HSE06 run on BeZnGe2N4 (I-4), at 4.5 GPa finished: computed Eg^dir = 3.967 eV
r2SCAN run on hexagonal-diamond germanium (P6₃/mmc), under uniaxial strain of -1% in the [11̄00] direction finished: volume per atom = 23 Å^3/atom; vs experiment: unstrained Ge (Fd-3m): volume 22.63 Å³/atom (diffraction)
PBEsol run on LiLuRuH6 (F-43m) finished: hole effective mass (harmonic mean over directions) = 5.095 m₀, GH = 56.05 GPa, E_VRH = 136.3 GPa, c11 = 152.2 GPa, c12 = 43.81 GPa
r2SCAN run on As4 Ga4 In1 N1 (R3m) finished: lowest zone-center optical phonon frequency (negative if imaginary) = 41.87 1/cm
HSEsol run on Zr2Ni4ZnAl (P-3m1) finished: volume per atom = 14 Å^3/atom
revTPSS run on InPO4 (I-4) finished: computed band-gap energy = 3.8 eV; vs experiment: InPO4 (Cmcm): band gap 3.8 eV
TPSS run on NiB (nickel monoboride) (I4₁/amd) finished: volume per atom = 8 Å^3/atom; vs experiment: NiB (Cmcm): volume 8.02 Å³/atom (diffraction)
PBEsol run on Li2Al (Cmmm) finished: lowest zone-center optical phonon frequency (negative if imaginary) = 103.1 1/cm
r2SCAN run on Li1 V1 Zr1 (P4/nmm), P = 2.5 GPa finished: lattice parameter along the a axis = 3.060 Å, cell length c = 11.49 Å, crystal density = 4.603 g/cm^3, average nearest-neighbor distance ⟨dNN⟩ = 2.722 Å, average distance from the Li site to its 12 nearest neighbors = 3.029 Å
r2SCAN run on wurtzite beryllium selenide, shear strain of +4.5% between the [11̄00] and [112̄0] directions finished: lowest zone-center optical phonon frequency (negative if imaginary) = 99.77 1/cm, isotropic average of the lattice thermal conductivity tensor at 300 K = 77.86 W/m-K, κL (⊥ c, 300 K) = 78.44 W/m-K, κph ∥ c at 300 K = 76.69 W/m-K, orientation-averaged phonon thermal conductivity at 300 K for isotopically pure material = 169.6 W/m-K
PBEsol+SOC run on Co1 Ni1 Zn2 (P4/mmm) finished: magnetization M = 0.2 Bohr magnetons per atom
r²SCAN+SOC run on Al2 As2 Cs2 S1 (C2/m), P = 2 GPa finished: volume per atom = 28 Å^3/atom
r2SCAN run on ordered GaP₀.₄As₀.₆ (I4̄m2) finished: formation energy from the elements = -0.5 eV per atom
WC run on Cl6 K1 Rb2 Tl1 (R3̄) finished: formation energy from the elements = -1.8 eV per atom
PBEsol run on Li1 O2 Sr1 (P4/mmm) finished: average DOS within approximately ±0.2 eV of the Fermi level = 0.841 states/eV per atom, average electron speed at the Fermi level = 2.401 10⁵ m/s, intraband plasma frequency ωp (isotropic average) = 3.731 eV, unscreened plasma energy in the basal plane = 4.541 eV, direction-averaged ρλ = 10.60 10⁻¹⁶ Ω m², basal-plane ρλ = 7.268 10⁻¹⁶ Ω m²
HSE06 run on In1 N5 Sc2 Y2 (Immm) finished: formation energy from the elements = -1.5 eV per atom
PET-OMAD-S (machine-learned potential) run on HgScAu2Si2 (P-6m2) finished: lowest zone-center optical phonon frequency (negative if imaginary) = 68.11 1/cm
LDA run on Cd3 Mg1 S2 Se2 (R3m) finished: volume per atom = 25 Å^3/atom
rVV10 run on α-krypton difluoride, P = 2 GPa finished: computed band-gap energy = 2.4 eV
r²SCAN+SOC run on As2 Bi3 Ga2 In3 (R3m) (remark: doubtful: it includes the strain energy of another functional's geometry) finished: formation energy from the elements = -0.1 eV per atom
HSE06 run on Ni1 Ta2 (Fmmm) finished: lowest zone-center optical phonon frequency (negative if imaginary) = 85.48 1/cm
r2SCAN run on Fe2 Pb1 Sn1 (Imm2) finished: mean nearest-neighbour (NN) distance of lead for a coordination number of 6 = 2.789 Å
PET-OMat-S+D3(BJ) (machine-learned potential) run on MgCd2HgTe4 (Amm2) finished: formation energy from the elements = -0.4 eV per atom
PET-OMat-S (machine-learned potential) run on EuZn (P4/mmm) finished: volume per atom = 26 Å^3/atom; vs experiment: EuZn (Pm-3m): volume 27.61 Å³/atom (diffraction)
WC run on MgSc3Mn2 (P4/mmm), on the lattice of MgSc3Ru2 finished: magnetization M = 0.5 Bohr magnetons per atom
LDA (VWN) run on 2H-CuAlO2 (P63/mmc) finished: computed band-gap energy = 2.0 eV
LDA run on Cd1 Mg2 O6 Zn3 (P3m1), +0.8% biaxial strain parallel to (101̄0) finished: ΔE vs. the undeformed cell = 1.343 meV per atom, average in-plane normal stress (+ tensile, − compressive) = 2.697 GPa
HSE06 run on ordered Zr₄Al₀.₅In₀.₅ (P4/m) finished: average DOS within approximately ±0.4 eV of the Fermi level = 0.750 states/eV per atom, GH = 43.61 GPa, E_VRH = 113.4 GPa, largest normal-mode wavenumber at the simulation cell's Brillouin-zone center = 297.8 1/cm, energy of mixing ΔE_mix (reference states: Zr₄Al and Zr₄In, both in space group I4/m) = -13.77 meV per atom, ν (Hill average) = 0.301
r²SCAN+rVV10 run on GeSiC2 (R3m) finished: computed Eg^dir = 2.307 eV
PBEsol run on Mg4 O1 Se7 (R3) (remark: doubtful) finished: static relative permittivity = 14
SevenNet-0+D3(BJ) (machine-learned potential) run on ordered ZnSe₀.₆Te₀.₄ (Imm2) (remark: without LO-TO splitting) finished: highest-frequency Γ mode without LO–TO splitting = 210 1/cm
MACE-MPA-0 (machine-learned potential) run on TiWPtCu (Pmmm) (remark: doubtful: it relaxed to a cell whose proportions differ from the given one's by over 8%) finished: GH = 77.19 GPa, E_VRH = 208.5 GPa, ν (Hill average) = 0.350, longitudinal sound speed in the polycrystalline material = 4.911 km s⁻¹, speed of sound (shear waves, polycrystal) = 2.357 km s⁻¹, Debye temperature ΘD from the average sound velocity = 322.4 K